Calculated properties

With r2SCAN+rVV10, we obtain for CaOF (C2/m) ((001)-plane biaxial strain: +2.4%) an effective mass of electrons of 1.26 mₑ.
With r2SCAN-L, we obtain for YPdGa (P-62m) ((0001) in-plane biaxial strain of -2.4%, no out-of-plane cell relaxation) a mean biaxial stress (tension positive) of -6.067 GPa.
With DFT (r2SCAN), we obtain for YIn2AlP4 (I4/mmm) a volume of 20.4 Å³ per atom.
With PET-OMAD-S (machine-learned potential), we obtain for BaZnCdGa2 (Imm2) a compression modulus of 48 GPa.
With r2SCAN+rVV10, we obtain for Ti2Se3 (R-3m) a unit-cell parameter a of 3.623 Å, a c-axis length of 27.07 Å, a D_calc of 5.385 g cm⁻³, a mean nearest-neighbor separation of 2.559 Å, a minimum first-shell coordination distance d_min of Ti of 2.550 Å and a maximum first-shell bond length around titanium of 2.598 Å.
With DFT (r2SCAN), we obtain for In3Al2P3Sb2 (Imm2) a formation energy from the elements of -0.34 eV atom⁻¹.
Calculations on SnO (Cmce) (pressurized to 4 GPa) with r2SCAN+D3(BJ) yield a volume of 16.0 Å³ per atom. In the lab, SnO (P4/nmm) at ambient pressure shows a volume of 18.13 Å³/atom (296 K, diffraction).
With DFT (PBEsol), we obtain for Cs4BiPO5 (Cm) (remark: doubtful) a direction-averaged hole mass mh (harmonic mean) of 2.936 mₑ.
With DFT (PBEsol), we obtain for Ag3InP2O8 (C2/m) ((001)-plane biaxial strain: +3%) a volume of 12.8 Å³ per atom.
Calculations on Mn2CoSn (F-43m) (pressurized to 20 GPa) with PBEsol+SOC (remark: doubtful) yield a DOS near EF (about ±0.2 eV) of 1.103 states/eV per atom, a max. atomic spin moment ms of 3.000 Bohr magnetons and a magnitude of the largest atomic orbital magnetic moment of 0.052 Bohr magnetons.
Calculations on C5H5I3GaN (P21/c) (on the lattice of C5H5Br3GaN) with r2SCAN+D3(BJ) yield a G_Hill of 7.06 GPa, an E_VRH of 19.19 GPa and a Voigt-Reuss-Hill Poisson ratio ν_VRH of 0.360.
Calculations on CuBS2 (P21) (+1.5% uniaxial strain along [001]) with hybrid DFT (HSE06) yield a calculated energy band gap of 2.24 eV. Experiment gives unstrained CuBS2 (I-42d) a band gap of 3.61 eV (powder, UV-Vis diffuse reflectance).
Calculations on Ba2BiSbO6 (R-3) (+1% biaxial strain in the (0001) plane) with G0W0+BSE yield a R at 589 nm of 15.78 % and an index of refraction at 589 nm of 2.318.
With DFT (PBEsol), we obtain for LiIO3 (P63) (+1% uniaxial strain along [0001]) a unit-cell parameter a of 5.399 Å, a c-axis length of 5.113 Å, a D_calc of 4.679 g cm⁻³, a mean nearest-neighbor separation of 1.881 Å, a minimum first-shell coordination distance d_min of I of 1.833 Å and a maximum first-shell bond length around iodine of 1.833 Å. Experimentally, unstrained LiIO3 (P63) has a = 5.481 Å. Experimentally, unstrained LiIO3 (point group 6, P63) has a density of 4.5 g/cm³.
Calculations on AgZn5 (P-62m) with SOGGA (remark: doubtful) yield an elastic stiffness c12 of 62.69 GPa.
Calculations on Si-III ([001] axis strained uniaxially by +1.2%) with MS0 yield a strain energy per atom of 1.484 meV atom⁻¹ and a stress along the uniaxial loading direction (positive for tension) of 2.272 GPa.
Calculations on ScCsTe2O8 (P-3m1) (fixed ScCsSe2O8 cell) with hybrid DFT (HSE06) yield a mean nearest-neighbor separation of 1.927 Å and an avg. NN distance at the Te site (4 neighbors) of 1.783 Å.
Calculations on ordered Ta0.5Nb0.5Pd2 (Cmmm) ((001)-plane biaxial strain: -2%) with hybrid DFT (HSE06) yield a calculated energy band gap of 0.00 eV.
Calculations on C4H12CuN2O4 (P2_1/c) (pressurized to 0.5 GPa) with r2SCAN+D3(BJ) yield a volume of 7.9 Å³ per atom. In experiments on C4H12CuN2O4 (P21/c) at ambient pressure, the volume is 8.71 Å³/atom (295 K, diffraction).
With DFT (PBEsol), we obtain for Mn4SnC2As (P-6m2) (remark: not the ground state) a D_calc of 7.911 g cm⁻³, a mean nearest-neighbor separation of 2.139 Å, a unit-cell parameter a of 3.022 Å, a c-axis length of 11.61 Å and an avg. NN distance at the Sn site (6 neighbors) of 2.770 Å.
Calculations on Li3Sc3Pd2PtSi3 (Imm2) with AM05 yield an effective mass of electrons of 1.02 mₑ.
Calculations on Se (C2/m) (pressurized to 6 GPa) with rev-vdW-DF2 yield a volume of 21.1 Å³ per atom. As measured, Se (P21/c) at ambient pressure has a volume of 28.47 Å³/atom (173 K, diffraction).
Calculations on Ti3Ir (P4/mmm) with GAM (remark: without LO-TO splitting) yield a top zone-centre optical mode of 286 cm^-1.
Calculations on ordered Mg0.125Hg0.875Te (I-42m) with PET-OMAD-S (machine-learned potential) yield a formation energy from the elements of -0.22 eV atom⁻¹.